{"formula": "TaO2H", "sg": "P4/mmm", "xc": "SCAN", "calculated smallest direct gap [eV]": 1.914}
{"formula": "InP", "sg": "P63mc", "case": "on the lattice of InAs", "xc": "HSE03", "calculated smallest direct gap [eV]": 0.650, "experimental value": "InP (P63mc): band gap 1.42 eV (nanostructure, 300 K, photoluminescence)"}